We ran SOGGA on CrPtF6 (space group P-1) (AFM, alternating (001) planes) (remark: doubtful: the run may have ended in a false, metastable or unconverged electronic or spin state) and found that its maximum site-projected spin moment is 2.565 μ_B.
As measured, unstrained CuNb13O33 (C2/m) has a volume of 14.04 Å³/atom (294 K, diffraction). We ran HSE06 on CuNb13O33 (space group C2/m) (+3% biaxial strain in the (100) plane) and found that its atomic volume is 14.6 Å^3/atom.
When Ga5Al3Se7S (space group P3m1) (pressure: 1.5 GPa) is calculated with LDA, the effective mass of electrons is 0.20 mₑ.
We ran MACE-MPA-0 (machine-learned potential) on Fe2Mn (space group P-3m1) (remark: without LO-TO splitting) and found that its highest optical phonon frequency at Γ is 228 1/cm.
We ran r²SCAN on Sc2Cu2Al (space group Immm) and found that its ρ_calc is 4.732 g/cm³, its average nearest-neighbor distance ⟨d_NN⟩ is 2.565 angstrom, its a is 4.108 angstrom, its lattice constant b is 5.230 angstrom, its c lattice constant is 7.969 angstrom and its ⟨d_NN⟩ (Cu site, 10-fold coordination) is 2.724 angstrom.
We ran r2SCAN+D3(BJ) on Ta3SBr7 (space group Cm) (uniaxial strain ε = -1.5% along [010]) and found that its calculated direct band gap is 1.031 eV.
We ran MGGAC on YRu3AlBi (space group P-6m2) and found that its magnetic moment per atom is 0.25 μB per atom.
When Zr2InSe4 (space group P2/m) is calculated with MACE-MPA-0 (machine-learned potential), the Hill-averaged shear modulus G_H is 18.46 GPa, the Hill-averaged Young's modulus is 45.29 GPa, the Hill-averaged Poisson ratio is 0.227, the isotropic aggregate V_P is 3.208 km s⁻¹, the transverse elastic wave velocity in the polycrystal is 1.906 km s⁻¹ and the θ_D from elastic constants is 205.4 K.
When C6H4ClNO (space group P2_1) (under biaxial strain of +2% in the (100) plane, other dimensions fixed) is calculated with HSE06+D3(BJ), the calculated direct band gap is 2.225 eV.
We ran r²SCAN on Ni7Ge2Si2 (space group P3m1) (pressure: 3 GPa) and found that its a is 3.872 angstrom, its c lattice constant is 9.771 angstrom, its ρ_calc is 8.014 g/cm³, its average nearest-neighbor distance ⟨d_NN⟩ is 2.299 angstrom, its d_min(Ge–first shell) is 2.236 angstrom and its maximum distance from Ge to its first-shell neighbors is 2.598 angstrom.
When Pb3Sn2HgS6 (space group C2/m) is calculated with PET-MAD-S 1.6 (machine-learned potential) (remark: without LO-TO splitting), the highest optical phonon frequency at Γ is 295 1/cm.
We ran r2SCAN+rVV10 on Tl2MnFCl3 (space group Immm) (remark: not the ground state; doubtful: it includes the strain energy of another functional's geometry) and found that its ΔH_f is -1.67 eV per atom.
When HfZr4N5 (space group I4/mmm) (+0.75% biaxial strain in the (110) plane) is calculated with r²SCAN, the atomic volume is 12.1 Å^3/atom.
We ran PET-OMAD-S (machine-learned potential) on TaW5Mo4 (space group P4/mmm) (+1.5% (001) biaxial strain) and found that its atomic volume is 16.0 Å^3/atom.
When ZrNiAs (space group Cmcm) (+1.6% (001) biaxial strain) is calculated with r2SCAN+D3(BJ), the maximum distance from As to its first-shell neighbors is 2.236 angstrom and the (001) out-of-plane strain is -2.059 %.
We ran HSE06 on In5GaAlP7 (space group R3m) (-2.4% (0001) biaxial strain) and found that its calculated band gap is 1.59 eV.